First-principles data

[LDA] Pb4Se3Te [#99] (remark: doubtful: the gap is so narrow that the bands may be inverted): mean electron effective mass = 0.39 m_e
[PBE] Hf3Si3N8 [#174]: lowest optical phonon at the zone centre (negative if imaginary) = 27.30 cm⁻¹, mean electronic relative permittivity = 5.524
[HSE06@PBE] NbTaAg2O6 [#148], on the lattice of Na2TaNbO6: calculated smallest direct gap = 3.582 eV
[PBEsol] IrSi [P213]: lowest optical phonon at the zone centre (negative if imaginary) = 116.9 cm⁻¹
[HSE06+D3(BJ)-ATM] Sc2Ca2O5 [#46]: calculated band gap = 5.13 eV
[PBE] PdCo2 [#63], spins ferromagnetic: volume = 12.6 Å³/atom
[PW91] w-InN, -0.75% biaxial strain in the (11-20) plane: volume = 15.9 Å³/atom; vs experiment: unstrained InN (P63mc): volume 15.39 Å³/atom (diffraction)
[PBE] Al3PAs2 [Imm2], +2% uniaxial strain along [100]: static dielectric constant = 11.3
[LDA] Cd3HgS4 [#6], at 4.5 GPa: calculated band gap = 0.92 eV
[PBE] TiTlCsF6 [#156], -1% uniaxial strain along [11-20] (remark: doubtful): mean electron effective mass = 7.29 m_e
[PBEsol] Ag4GeSe2S2 [#113]: volume = 21.0 Å³/atom
[PBEsol] Sc2InPAs2 [P-6m2]: density of states within about 0.2 eV of the Fermi level = 0.262 states/eV per atom
[PBE] LaLuO3 [C2/m], -1.5% uniaxial strain along [010]: volume = 14.8 Å³/atom
[MS2] Mo3HfN4 [#10], +2.25% shear strain between [001] and [010]: calculated band gap = 0.00 eV
[GFN1-xTB (tight binding)] WMoS4 [#12] (remark: doubtful): mean electron effective mass = 1.33 m_e
[LAK] zinc-blende AlP [F-43m], +3% uniaxial strain along [001], other dimensions held: energy relative to the unstrained cell = 8.168 meV/atom, uniaxial stress, positive in tension = 4.182 GPa
[LDA] RhRu [#166]: density of states at the Fermi level = 1.033 states/eV per atom, mean Fermi velocity = 6.333 10⁵ m/s
[PBEsol] L12 NiFe3 [#221], +0.5% uniaxial strain along [001]: net magnetic moment = 1.51 μB/atom
[PBE] Al2TaTi [#123]: density of states within about 0.2 eV of the Fermi level = 0.687 states/eV per atom, Drude plasma energy (mean over directions) = 5.041 eV, Drude plasma energy (in the basal plane) = 4.998 eV, Drude plasma energy (along c) = 5.126 eV, resistivity times mean free path, ρλ (mean over directions) = 10.19 10⁻¹⁶ Ω m², resistivity times mean free path, ρλ (in the basal plane) = 9.905 10⁻¹⁶ Ω m²
[optB88-vdW] Pt3Ge5S3Se5, ultrathin sheet: density of states within about 0.2 eV of the Fermi level = 0.377 states/eV per atom
[PBE] MgHg4Te5 [I-4m2]: volume = 37.0 Å³/atom
[PBEsol] Al4PAs2Sb [#160], -0.5% uniaxial strain along [0001]: energy relative to the unstrained cell = 0.235 meV/atom, uniaxial stress, positive in tension = -0.601 GPa
[GFN1-xTB (tight binding)] MoWS2Se2 [#156] (remark: doubtful: it relaxed to a cell whose proportions differ from the given one's by over 8%): elastic constant C33 = 89.48 GPa, elastic constant C44 = 10.34 GPa, Poisson's ratio (Hill average) = 0.262
[SCAN] VOF3 [P41] (remark: doubtful: it includes the strain energy of another functional's geometry): formation energy = -2.85 eV/atom